Lattice constant c: theory against experiment

Sc2MnRh5B2 (P4/mbm): calculated: DFT-PBE 3.084 Å | experiment: 3.059 Å; 3.058 Å (298 K)
Tl4V2O7 (P-3m1): calculated: PBE+U 7.941 Å; DFT-PBE 7.914 Å | experiment: 7.732 Å (293 K, diffraction)
SrPt2Sb2 (P4/nmm): calculated: DFT-r2SCAN 10.51 Å | experiment: 10.565 Å (CaBe2Ge2 type)
Hf2Se (P63/mmc): calculated: DFT-r2SCAN 12.2 Å | experiment: 12.32 Å (anti-2Ha-NbS2 type)
NaAuF4 (I4/mcm): calculated: DFT-r2SCAN 10.43 Å; DFT-PBEsol 10.46 Å; DFT-HSE06 10.57 Å | experiment: 10.49 Å (powder diffraction)
KMo3Se3 (P63/m): calculated: DFT (LDA) 4.436 Å; DFT-r2SCAN 4.492 Å | experiment: 4.481 Å; 4.493 Å (Tl2Mo6Se6 type, single crystal, X-ray diffraction); 4.501 Å
CeAg2Ge2 (I4/mmm): calculated: DFT-PBEsol 10.9 Å | experiment: 10.955 Å (CeAl2Ga2 type); 10.98 Å (diffraction)
CdI2-type FeBr2: calculated: r2SCAN+rVV10 6.192 Å; rev-vdW-DF2 6.214 Å; rVV10 6.176 Å | experiment: 6.2 Å (CdI2 type); 6.18 Å (CdI2 type (C6)); 6.17 Å (CdI2 type); 6.171 Å (hexagonal)
Co4Ti4Si7 (I4/mmm): calculated: DFT-PBE 4.924 Å | experiment: 4.934 Å (V phase, tetragonal, Ti4Ni4Si7 type)
La3Mn2Sb3O14 (R-3m): calculated: DFT-r2SCAN 17.77 Å | experiment: 17.789 Å (295 K, X-ray powder diffraction)
CsNiCl3 (P63/mmc): calculated: DFT-PBE 6.013 Å; DFT-r2SCAN 5.931 Å; DFT-PBEsol 5.844 Å | experiment: 5.93 Å (hexagonal)
SrMg2Sb2 (P-3m1): calculated: DFT-r2SCAN 7.869 Å; DFT-PBE 7.882 Å; DFT-PBEsol 7.759 Å | experiment: 7.822 Å (polycrystal, powder X-ray diffraction); 7.83 Å (diffraction)